DFT results

Hf3WO8 (space group C222) was studied in PBEsol, where its atomic volume equals 13.4 A^3/atom. ordered RuGe0.25Si0.75 (space group R3, No. 146) was studied in r2SCAN, where its atomic volume equals 13.3 A^3/atom. Within MACE-MPA-0 (machine-learned potential), Cu6PtGa (space group P4/mmm, No. 123) is found to have an atomic volume of 12.8 A^3/atom. Within PBE, ordered Cd2In0.5Ga0.5O3 (space group P2/m, No. 10) is found to have an atomic volume of 13.5 A^3/atom. CuIn4 (space group I4/mmm) was studied in PBE, where its atomic volume equals 23.6 A^3/atom. monoclinic indium germanate was studied in PET-MAD-S 1.6 (machine-learned potential), where its atomic volume equals 13.0 A^3/atom. Experiment gives In2Ge2O7 (C2/m) a volume of 12.54 Å³/atom (diffraction). CeFeRuP2 (space group I-4m2, No. 119) was studied in PET-OMat-S (machine-learned potential), where its atomic volume equals 15.4 A^3/atom. C15 ScAl2 (at 6 GPa) was studied in PBE, where its atomic volume equals 17.1 A^3/atom. Ba2ZrPbO6 (space group I4/m, No. 87) was studied in r2SCAN, where its atomic volume equals 15.3 A^3/atom. Within Stillinger-Weber (force field), ordered Cd0.5Hg0.5S0.5Se0.5 (space group R3m, No. 160) (-4.5% biaxial strain parallel to (0001)) is found to have an atomic volume of 24.9 A^3/atom. Within PBEsol, Li5SbO (space group F-43m, No. 216) is found to have an atomic volume of 16.3 A^3/atom. Within SevenNet-l3i5 (machine-learned potential), Ta5CN4 (space group R-3m, No. 166) (at 4.5 GPa) is found to have an atomic volume of 10.8 A^3/atom. HfGe2 (space group Cmcm) (+1% biaxial strain in the (001) plane) was studied in PBEsol, where its atomic volume equals 17.7 A^3/atom. In the lab, unstrained HfGe2 (Cmcm) shows a volume of 18.03 Å³/atom (diffraction). rocksalt silver(I) chloride (space group Fm-3m, No. 225) (+1.5% biaxial strain parallel to (110)) was studied in GFN1-xTB (tight binding), where its atomic volume equals 21.9 A^3/atom. Measurements on unstrained AgCl (Fm-3m) find a volume of 21.33 Å³/atom (diffraction). Within PBE, Zn2SnO4 (zinc orthostannate) (space group Pbam, No. 55) (+0.5% biaxial strain parallel to (001)) is found to have an atomic volume of 12.2 A^3/atom. MnFePtNi (space group Pmmm, No. 47) (+3% [100] uniaxial strain) was studied in PET-OMat-S (machine-learned potential), where its atomic volume equals 12.9 A^3/atom. ordered Hg0.5Cd0.5Se0.5Te0.5 (space group Amm2, No. 38) was studied in SevenNet-l3i5 (machine-learned potential) (remark: doubtful: it relaxed to a cell whose proportions differ from the given one's by over 8%), where its atomic volume equals 29.3 A^3/atom. ordered Hf0.5Ti0.5O2 (space group Pmn2_1, No. 31) (+0.75% biaxial strain parallel to (001)) was studied in PBEsol, where its atomic volume equals 18.6 A^3/atom. HfPtSe4 (space group P2/m, No. 10) (at 8 GPa) was studied in PBE+D3(BJ), where its atomic volume equals 19.4 A^3/atom. Within PBEsol, ordered Hf0.5Zr0.5O2 (space group Pc, No. 7) (+2% biaxial strain parallel to (100)) is found to have an atomic volume of 11.8 A^3/atom. Within MACE-MPA-0+D3(BJ) (machine-learned potential), ordered WS1.25Se0.75 (space group Pm, No. 6) (Pm-type order, 35% pairs of dissimilar atoms) is found to have an atomic volume of 19.0 A^3/atom. ZrNbP (space group Pnma) was studied in PET-MAD-S 1.6 (machine-learned potential), where its atomic volume equals 17.2 A^3/atom. When it is measured, the volume is 17.08 Å³/atom (diffraction). Within MACE-MPA-0 (machine-learned potential), Mg2ZrGeN4 (space group Cm, No. 8) is found to have an atomic volume of 15.6 A^3/atom. MnFe (space group P4/mmm, No. 123) (+0.8% [001] uniaxial strain) was studied in MEAM (force field), where its atomic volume equals 12.1 A^3/atom. Within revPBE, LiAgIn2 (space group F-43m) is found to have an atomic volume of 21.8 A^3/atom. Within PET-MAD-S 1.6 (machine-learned potential), Nb3Mo3PtAl (space group Pmm2) (-0.75% biaxial strain in the (100) plane) is found to have an atomic volume of 16.1 A^3/atom. Within PET-OMat-S (machine-learned potential), CoAuZn2 (space group P4/mmm, No. 123) is found to have an atomic volume of 14.0 A^3/atom. ScYN2 (space group P4/mmm, No. 123) was studied in r2SCAN, where its atomic volume equals 13.2 A^3/atom. Within PBEsol, Co3Pd2Ge2Si3 (space group Cmmm) is found to have an atomic volume of 13.2 A^3/atom. Al6N5Sb (space group P3m1, No. 156) was studied in PBEsol, where its atomic volume equals 12.8 A^3/atom. NiCu (space group Pmmn, No. 59) (-0.75% biaxial strain parallel to (001)) was studied in MACE-MPA-0 (machine-learned potential), where its atomic volume equals 11.2 A^3/atom. TiSiC2 (space group P3m1, No. 156) (-2.4% [1-100] uniaxial strain) was studied in MACE-MPA-0 (machine-learned potential), where its atomic volume equals 11.8 A^3/atom.